Simulation summary

| compound | symmetry | case | theory | remark | result | expt. |
|---|---|---|---|---|---|---|
| orthorhombic FeS2 | - | +2% biaxial strain in the (001) plane | PET-OMAD-S (machine-learned potential) | without LO-TO splitting | top zone-centre optical mode 439 cm-1 | unstrained FeS2 (Pnnm): highest zone-centre phonon = 455 cm⁻¹ (Raman scattering) |
| cubic SrRuO3 | Pm-3m | - | DFT-PBE | - | magnetic moment per atom 0.42 Bohr magnetons per atom | SrRuO3 (orthorhombic): saturation moment per atom = 0.28 μB (low temperature) |
| 18R-ZnS | - | +0.5% biaxial strain in the (0001) plane | DFT-PBE | - | E(ε) − E(0) 0.352 meV/atom; mean biaxial stress (tension positive) 0.697 GPa | - |
| La2In | P63/mmc, No. 194 | +3% biaxial strain in the (0001) plane, other dimensions held | DFT-PBE | - | theoretical E_gap 0.00 eV | - |
| RhCo3 | Pm-3m, No. 221 | - | DFT-PBEsol | - | density of states within about 0.2 eV of the Fermi energy 1.346 states/eV per atom; ⟨vF⟩ 2.799 10⁵ m/s; degree of spin polarisation around EF -50.28 %; max. atomic spin moment ms 1.764 μB | - |
| Mg2SSe | F-43m, No. 216 | - | DFT-PBE | - | average volume per atom 24.9 Å³ per atom | - |
| cubic spinel ZnGa2O4 | - | +3.6% uniaxial strain along [111] | DFT-PBEsol | - | E(ε) − E(0) 11.27 meV/atom; axial stress under uniaxial loading (tensile positive) 9.944 GPa | - |
| Mg2CdZn2Te5 | Imm2, No. 44 | +0.75% biaxial strain in the (010) plane | DFT-r2SCAN | - | theoretical E_gap 1.84 eV | - |
| ScAlN2 | P4/mmm, No. 123 | - | SevenNet-l3i5 (machine-learned potential) | - | bulk modulus B 218 GPa | - |
| Al8P7As | Cm, No. 8 | - | PET-OMAD-S (machine-learned potential) | - | heat of formation -0.28 eV atom⁻¹ | - |
| Mn2SeTe | R3m, No. 160 | spins alternating (10-10) planes | DFT (LDA) | - | magnetic moment per atom 0.00 Bohr magnetons per atom | - |
| CoCuIn | P3m1, No. 156 | -0.5% biaxial strain in the (0001) plane | DFT (LDA) | - | εzz (z normal to the (0001) plane) 0.352 % | - |
| BaCdF4 | R-3m, No. 166 | - | DFT (LDA) | - | CBM effective mass 0.52 m_0 | - |
| Mg4SSe3 | P-6m2, No. 187 | - | DFT-r2SCAN | - | crystallographic density Dx 3.202 g/cm3; ⟨dNN⟩ 2.572 Å; a 4.454 Å; cell parameter along the c axis 11.05 Å; mean bond length between the Mg site and its 5 nearest neighbours 2.649 Å | - |
| Hg4S2SeTe | R3m, No. 160 | - | Stillinger-Weber (force field) | - | lowest q = 0 optical phonon frequency ν_opt (minus sign if imaginary) 30.70 cm-1 | - |
| LaSi2 | P6/mmm, No. 191 | on the lattice of LaGa2 | DFT-PBE | without LO-TO splitting | top zone-centre optical mode 271 cm-1 | - |
| wurtzite SiGe | P63mc, No. 186 | +2.4% uniaxial strain along [11-20] | PET-OMAD-S (machine-learned potential) | - | lowest q = 0 optical phonon frequency ν_opt (minus sign if imaginary) 67.86 cm-1 | - |
| CuGaS2 | P4/mmm, No. 123 | -2.4% uniaxial strain along [001] | r2SCAN+rVV10 | - | theoretical E_gap 0.00 eV | unstrained CuGaS2 (chalcopyrite, I-42d): band gap = 2.43 eV (direct) |
| NdMn2Si2 | I4/mmm, No. 139 | -2% uniaxial strain along [001] | DFT-PBEsol | - | average volume per atom 15.6 Å³ per atom | unstrained NdMn2Si2 (I4/mmm): volume = 16.99 Å³/atom (diffraction) |
| SrSnO3 | R-3, No. 148 | - | rVV10 | - | theoretical E_gap 2.77 eV | SrSnO3 (Pnma): band gap = 4.1 eV |
| NbP | P63/mmc, No. 194 | - | MACE-MPA-0 (machine-learned potential) | without LO-TO splitting | top zone-centre optical mode 357 cm-1 | NbP (I41md): highest zone-centre phonon = 391 cm⁻¹ (single crystal, Raman at room temperature) |
| Al4SbAs2P | P-42m, No. 111 | - | DFT-PBE | - | bulk modulus B 65 GPa | - |
| Hf3Ti5N8 | P2/m | +3% biaxial strain in the (001) plane | DFT-PBEsol | - | density of states within about 0.4 eV of the Fermi energy 0.400 states/eV per atom; E(ε) − E(0) 27.73 meV/atom; mean biaxial stress (tension positive) 14.47 GPa | - |
| Sr2BiNbO6 | P4/mmm, No. 123 | - | MACE-MPA-0 (machine-learned potential) | without LO-TO splitting | top zone-centre optical mode 681 cm-1 | - |
| Mg2Cd3O5 | Imm2 | on the lattice of Mg2Zn3O5 | DFT-PBEsol | - | CBM effective mass 0.21 m_0 | - |
| HfSnO4 | Cmmm | at 7.5 GPa | DFT-PBEsol | - | lowest q = 0 optical phonon frequency ν_opt (minus sign if imaginary) 83.01 cm-1; mean clamped-ion dielectric constant 4.448 | - |
| Hf2N2S | P63/mmc, No. 194 | - | SevenNet-l3i5 (machine-learned potential) | - | Voigt–Reuss–Hill shear modulus 62.54 GPa; aggregate Young's modulus Y (VRH) 166.7 GPa; elastic stiffness coefficient c11 266.9 GPa; elastic stiffness coefficient c12 158.7 GPa; elastic stiffness coefficient c13 101.8 GPa; elastic stiffness coefficient c33 245.5 GPa | - |
| Sr2GaSbO6 | Fm-3m, No. 225 | -1% biaxial strain in the (110) plane | PET-MAD-S 1.6+D3(BJ) (machine-learned potential) | - | E(ε) − E(0) 2.806 meV/atom; mean biaxial stress (tension positive) -3.766 GPa | - |
| EuPt2Se3 | P41212, No. 92 | - | PBE+U | - | max. atomic spin moment ms 6.750 μB | - |
| H2SeO3 | P1, No. 1 | - | r2SCAN+D3(BJ) | doubtful | orientationally averaged effective hole mass (harmonic average) 2.631 m_0 | - |
| LuY | Pm-3m, No. 221 | - | LDA (VWN) | - | theoretical E_gap 0.00 eV | - |
| Li3SrAlTe4 | P-43m | +2% biaxial strain in the (001) plane | DFT-r2SCAN | - | CBM effective mass 0.33 m_0 | - |